At the r2SCAN meta-GGA level, RuCo2Ag in P3m1, trigonal (at 6 GPa) shows an atomic volume of 12.8 Å^3/atom. At the GGA-PBEsol level, In2AlAsSb2 in I-4m2 (+1.5% biaxial strain in the (001) plane) shows an atomic volume of 31.1 Å^3/atom. At the PET-MAD-S 1.6 (machine-learned potential) level, Lu2S3 in P21/m shows an atomic volume of 24.2 Å^3/atom. At the r2SCAN+SOC level, Sr2PtZn in R3m, rhombohedral shows an atomic volume of 33.1 Å^3/atom. At the optB88-vdW level, AgRhS2 in R-3m, rhombohedral shows an atomic volume of 19.7 Å^3/atom. In the lab, MgF2 (P42/mnm) shows a volume of 10.88 Å³/atom (diffraction). According to AM05, rutile MgF2 in P42/mnm has an atomic volume of 11.2 Å^3/atom. At the GGA-PBEsol level, MgB2C2 in I4/mcm, tetragonal shows an atomic volume of 9.0 Å^3/atom. According to r2SCAN meta-GGA, Mn2N in Pnnm has an atomic volume of 10.0 Å^3/atom. At the HSE06 hybrid DFT level, Cu2Ga3 in P-3m1, trigonal shows an atomic volume of 15.4 Å^3/atom. At the vdW-DF-C09 level, aluminum monoselenide in R3m, rhombohedral shows an atomic volume of 24.7 Å^3/atom. At the HSE06 hybrid DFT level, MnNi4 in Immm, orthorhombic (remark: doubtful: it relaxed to a cell whose proportions differ from the given one's by over 8%) shows an atomic volume of 11.8 Å^3/atom. According to PET-OMat-S (machine-learned potential), Li6ZrSn in Amm2, orthorhombic has an atomic volume of 19.4 Å^3/atom.